[PBE+D3(BJ)] Pt3TaS6Se2 in P2/m, -1% biaxial strain in the (100) plane (remark: doubtful: the average over energy may be far from the value at the Fermi level itself, and can even change the other way): DOS near EF (about ±0.4 eV) = 0.324 states/eV per atom
[PET-OMat-S (machine-learned potential)] Al3FeLa2 in R-3m: second-order elastic constant C44 = 41.82 GPa, Poisson's ratio from the Hill-averaged bulk and shear moduli = 0.271, aggregate compressional wave velocity VP = 4.762 km s⁻¹, S-wave velocity of the polycrystalline material = 2.671 km s⁻¹, θD from elastic constants = 319.7 K
[PBEsol] SnGe3 in P-3m1 (remark: without LO-TO splitting): highest-frequency Γ mode without LO–TO splitting = 270 cm^-1
[HSE06@PBE] olivine-type Al2MgS4, +2.25% biaxial strain in the (010) plane: computed bandgap = 3.85 eV; vs measured: Al2MgS4 (Pnma): optical gap 4.33 eV (at 13 K, by optical absorption, on a single crystal)
[MACE-MPA-0 (machine-learned potential)] CdTi2 in I4/mmm, on the lattice of Hf2Cd: lowest q = 0 optical phonon frequency ν_opt (minus sign if imaginary) = 75.05 cm^-1
[PBEsol] W4Mo3 in I4mm: cell volume per atom = 15.9 Å³ per atom
[r2SCAN+D3(BJ)] InSc2N3 in P-3m1, -2% biaxial strain in the (10-10) plane: average high-frequency dielectric constant = 8.404, polarization-averaged long-wavelength refractive index = 2.899
[PBEsol] TaNaS3 in R3c: harmonic mean of the directional hole effective masses = 0.798 m_e
[RPBE] VMo2Si6 in Fmmm, +3% biaxial strain in the (100) plane, other dimensions held: DOS near EF (about ±0.2 eV) = 0.371 states/eV per atom
[PBE] CdPb2F6 in I4/mmm: harmonic mean of the directional hole effective masses = 1.098 m_e
[WC] Al4Ni2NbTa in Cm, at 2.5 GPa: DOS near EF (about ±0.2 eV) = 0.751 states/eV per atom
[PBE+U] Ba2CoGe2O7 in P-421m: net magnetic moment μ = 0.00 Bohr magnetons per atom; vs measured: saturation moment per atom 0.275 μB (in a saturating field, in the basal plane, 4 K, magnetization)
[WC] SnZrSe4, isolated sheet, -1% uniaxial strain along a shortest lattice vector: E_vac − EF = 5.92 eV
[PET-OMAD-S (machine-learned potential)] Al2InP3 in I-4m2, on the lattice of InAl2As3: incompressibility = 47 GPa
[PBE] Si3C2Ge in Cmc21 (remark: doubtful: it includes the strain energy of another functional's geometry): ΔHf = 0.11 eV atom⁻¹
[PBE] ZnCd2S2Se in Imm2, -2.4% biaxial strain in the (010) plane: cell volume per atom = 24.5 Å³ per atom
[PBE] beta1-V2H, +3% biaxial strain in the (001) plane, other dimensions held: DOS near EF (about ±0.2 eV) = 0.771 states/eV per atom, average electron speed at the Fermi level = 3.159 10⁵ m/s, strain energy = 20.11 meV per atom, average in-plane stress (σxx + σyy)/2 (tensile > 0) = 11.01 GPa
[PET-OMAD-S+D3(BJ) (machine-learned potential)] Ga3Fe in P42/mnm, +1% biaxial strain in the (001) plane: strain energy = 1.645 meV per atom, average in-plane stress (σxx + σyy)/2 (tensile > 0) = 1.749 GPa
[SevenNet-l3i5 (machine-learned potential)] W2MoSi6 in C2/m, -1.2% uniaxial strain along [001]: cell volume per atom = 13.6 Å³ per atom
[PBEsol] In6Au4Rb in P-6m2: cell volume per atom = 23.1 Å³ per atom; vs measured: volume 23.05 Å³/atom (293 K, diffraction)
[PBE] ZnSc2Se4 in Fd-3m: crystallographic density Dx = 4.617 g/cm³, mean NN distance = 2.555 angstrom, a-axis lattice constant = 11.07 angstrom, mean distance d_avg of the 4 nearest atoms from the Zn site = 2.492 angstrom; vs measured: a = 10.942 Å (powder XRD)
[PBE] monoclinic HfO2 in P21/c, -0.75% biaxial strain in the (001) plane: electron band mass = 1.24 m_e
[PBE] In3CaNaP4 in P-43m: electron band mass = 0.07 m_e
[rigid-ion Morse (force field)] SiGe3O8 in Immm, at 3 GPa: cell volume per atom = 9.1 Å³ per atom
[r²SCAN] TaV6N7 in R-3: DOS near EF (about ±0.4 eV) = 0.654 states/eV per atom
[PBE] CrNb3Ti2N6 in P3m1 (remark: doubtful: it includes the strain energy of another functional's geometry): ΔHf = -1.33 eV atom⁻¹
[HSE06@PBE] In4Se3S in P3m1, -0.75% biaxial strain in the (0001) plane: computed bandgap = 1.26 eV
[HSE06@PBE] Tl3Br2I in P-6m2, +0.5% uniaxial strain along [0001]: computed bandgap = 2.20 eV
[PBEsol+SOC] MoWN2 in P-3m1, +2.25% shear strain between [1-100] and [0001]: DOS near EF (about ±0.2 eV) = 0.439 states/eV per atom, average electron speed at the Fermi level = 7.188 10⁵ m/s
[r²SCAN] zinc blende HgSe: aggregate compressional wave velocity VP = 2.953 km s⁻¹, S-wave velocity of the polycrystalline material = 1.325 km s⁻¹, θD from elastic constants = 143.6 K; vs measured: Debye temperature 151 K (from elastic constants, 10 MHz pulse-echo elastic constants)
[PBEsol] PdCo in P-6m2: net magnetic moment μ = 1.10 Bohr magnetons per atom; vs measured: PdCo (alloy, Fm-3m): saturation moment per atom 1.165 μB (magnetic induction)
[MACE-MPA-0 (machine-learned potential)] Pd6GeSi2 in P-62m: lowest q = 0 optical phonon frequency ν_opt (minus sign if imaginary) = 27.65 cm^-1